Simulation summary

Crystal; Space group; Case; observed; Method; Result
Al1 Ge1 O8 Sc3; Cm; -; -; DD-r2SCANH; theoretical direct band gap 6.508 eV
ordered PbCdS₁.₅Te₀.₅; Cm; -; -; WC; theoretical direct band gap 0.969 eV
gallium monosulfide (GaS); Pnnm; -; GaS (hexagonal, P63/mmc): smallest direct gap = 3.05 eV; PBEsol+D3(BJ); theoretical direct band gap 1.978 eV
Rb1 Rh1 Te2; R3m; -; -; DFT-HSE06; theoretical direct band gap 1.374 eV
magnesium boronitride (Mg₃BN₃); P4/mmm; started as Pmmm; -; DFT-HSE06; theoretical direct band gap 1.431 eV
cubic cadmium difluoride; -; -; smallest direct gap = 8.7 eV; evGW@r2SCAN; theoretical direct band gap 7.713 eV
Hg1 Na2 Te2; I4/mmm; -; -; GW (G0W0@PBEsol); "theoretical direct band gap 2.505 eV; median photon energy hν for optical transitions 5.588 eV"
SnSi7; P3m1; +3.6% biaxial strain in the (0001) plane; -; GFN1-xTB (tight binding); theoretical direct band gap 0.187 eV
In2C3N6; C2/m; on the lattice of Y2C3N6; -; DFT-HSE06; theoretical direct band gap 1.666 eV
Ge1 Hf1 O8 Si2; Cmm2; at 3 GPa; -; optB88-vdW; theoretical direct band gap 2.531 eV
Bi1 Mo1 N3; Cmcm; -; -; DFT-HSE06; theoretical direct band gap 1.809 eV
Pb1 Te3 Zn2; Imm2; on the lattice of HgZn2Te3; -; DFT-HSE06; theoretical direct band gap 2.131 eV